First-principles data

formula & space group & system & method & remark & volume [A^3/atom] & experiment \\
\hline
AgLaPdPtAl$_{2}$ & P2/m & 1:1 superlattice & SevenNet-l3i5 (machine-learned potential) & - & 20 & - \\
ordered In$_{2}$Se$_{0.5}$S$_{0.5}$ & R$\bar{3}$m & 2:2 superlattice & GGA-PBEsol & - & 25 & - \\
Hf$_{3}$Ti$_{3}$Te$_{4}$Se$_{2}$ & R32 & 1:1 superlattice & GGA-PBEsol & - & 20 & - \\
CsKCAs$_{2}$ & Cm & 3:3 superlattice & r²SCAN & - & 36 & - \\
ZrTiTaVN$_{2}$ & Pma2 & 2:2 superlattice & PET-OMat-S (machine-learned potential) & - & 13 & - \\
delafossite AgInO2 & R-3m & - & r²SCAN & - & 15 & volume = 14.63 Å³/atom (diffraction) \\
ZrSnGe2O8 & Cmmm & 2 + 2 superlattice & GGA-PBEsol & - & 11 & - \\
BaSrCaSnO & Pmmm & 3:3 superlattice & SG4 & - & 27 & - \\
MoRuSi & P$\bar{6}$m2 & - & GGA-PBEsol & - & 14 & - \\
ZrTiNi2Pd2 & Cmm2 & 2 + 2 superlattice & GGA-PBEsol & - & 15 & - \\
RuInSn & P4/mbm & 1:1 superlattice & GGA-PBEsol & - & 20 & - \\
zinc-blende Si$_{0.5}$Sn$_{0.5}$ & - & - & MACE-MPA-0 (machine-learned potential) & - & 27 & - \\
HfZrI4Cl2 & C2 & 1 + 1 superlattice & rev-vdW-DF2 & - & 34 & - \\
LaCuAuGaGe & Imm2 & 1:1 superlattice & HSE & - & 20 & - \\
MoGeO$_{2}$ & R$\bar{3}$m & - & r²SCAN & - & 12 & - \\
CuCo$_{2}$Sn & P4/mmm & - & SevenNet-l3i5 (machine-learned potential) & - & 13 & - \\
VSe2 & P-3m1 & - & r²SCAN+D3(BJ) & not the ground state; doubtful & 20 & - \\
Sc$_{2}$IrNi & Fm$\bar{3}$m & - & MACE-MPA-0 (machine-learned potential) & - & 16 & - \\
ScTiGa & P4/nmm & - & GGA-PBEsol & - & 18 & - \\
ordered TiCoSi$_{0.5}$Ge$_{0.5}$ & P2$_{1}$/m & 2:2 superlattice & HSE & - & 13 & - \\
RhSbS & P2$_{1}$3 & - & GGA-PBEsol & - & 18 & - \\
Cs2CAs2 & C2/m & - & r²SCAN & - & 41 & - \\
BaEuZn$_{4}$Si$_{3}$Ge & Cm & 2:2 superlattice & HSE & - & 20 & - \\
D03 TaW$_{3}$ & - & - & GGA-PBEsol & - & 16 & - \\
CsAlAsH & P3m1 & - & HSE & - & 25 & - \\
Rb$_{2}$AgAuC$_{4}$ & Pmmm & 1:1 superlattice & PET-OMAD-S (machine-learned potential) & - & 26 & - \\
AlTe & Fm$\bar{3}$m & - & r²SCAN+D3(BJ) & - & 24 & - \\
Ta3Ti3Ge2 & R32 & 1 + 1 superlattice & GGA-PBEsol & - & 16 & - \\
ordered Ta$_{0.5}$Nb$_{0.5}$ & R$\bar{3}$m & - & r²SCAN & - & 19 & - \\
ordered Mo$_{0.5}$W$_{0.5}$ & P4/nmm & 2:2 superlattice & GGA-PBEsol & - & 16 & - \\
Fe2Co2PtNi & P6/mmm & 2 + 2 superlattice & GGA-PBEsol & - & 11 & - \\
CoVSe$_{3}$ & P2$_{1}$/m & - & MACE-MPA-0 (machine-learned potential) & - & 18 & - \\